{"compound": "tetragonal AuIn3Sb2Te2", "space_group": "P-4m2, tetragonal", "system": "lattice fixed to that of AgIn3Sb2Te2", "method": "r²SCAN", "minimum optical phonon frequency ω_min at the Γ point (imaginary modes negative) [cm^-1]": 18.35}
{"compound": "NbW3Ru2C3", "space_group": "P3m1", "method": "PET-MAD-S 1.6 (machine-learned potential)", "minimum optical phonon frequency ω_min at the Γ point (imaginary modes negative) [cm^-1]": 50.07}
{"compound": "Ga5AlP4As2", "space_group": "P3m1", "method": "MACE-MPA-0 (machine-learned potential)", "minimum optical phonon frequency ω_min at the Γ point (imaginary modes negative) [cm^-1]": 24.50}
{"compound": "wurtzite InP", "space_group": "P63mc", "system": "-3% biaxial strain in the (10-10) plane", "method": "Vashishta (force field)", "volume [Å³ per atom]": 25, "measured": "unstrained InP (F-43m): volume = 25.27 Å³/atom (diffraction)"}
{"compound": "trigonal AcScSeO6", "space_group": "P312, trigonal", "method": "GGA-PBEsol", "heat of formation [eV per atom]": -2.3}
{"compound": "triclinic ordered Si0.5Ge0.5O2", "space_group": "P1, triclinic", "method": "DD-r2SCANH", "calculated band-gap energy [eV]": 9.4}
{"compound": "Ti6PdSb", "space_group": "Pm-3", "method": "PBEsol+SOC", "density of electronic states g(E) within roughly 0.2 eV on either side of the Fermi level [states/eV per atom]": 1.026}
{"compound": "α-PbO2-type germanium(IV) oxide", "space_group": "Pbcn, orthorhombic", "method": "r²SCAN", "minimum optical phonon frequency ω_min at the Γ point (imaginary modes negative) [cm^-1]": 199.3, "ε∞ (isotropic average)": 4.106, "long-wavelength refractive index n∞ averaged over polarisation directions": 2.026, "measured": "GeO2 (P42/mnm): electronic permittivity = 4.1 (in the basal plane); GeO2 (quartz, P3121): refractive index = 1.735"}
{"compound": "tetragonal CsKTl2Pb2", "space_group": "P4mm, tetragonal", "method": "SevenNet-0 (machine-learned potential)", "minimum optical phonon frequency ω_min at the Γ point (imaginary modes negative) [cm^-1]": 20.85}
{"compound": "Mg2MnI6", "space_group": "C2/m", "method": "HSE", "net magnetization [μB per atom]": 0.6}
{"compound": "trigonal Rb2LiIrBr6", "space_group": "P-3m1, trigonal", "method": "PET-OMat-S (machine-learned potential)", "elastic constant C11 [GPa]": 19.11, "elastic constant C12 [GPa]": 5.43, "elastic constant C13 [GPa]": 0.79, "elastic constant C33 [GPa]": 18.93, "elastic constant C44 [GPa]": 0.47}
{"compound": "monoclinic BeMn4Se2Te3", "space_group": "Cm, monoclinic", "method": "HSE", "remark": "not the ground state", "calculated band-gap energy [eV]": 1.5}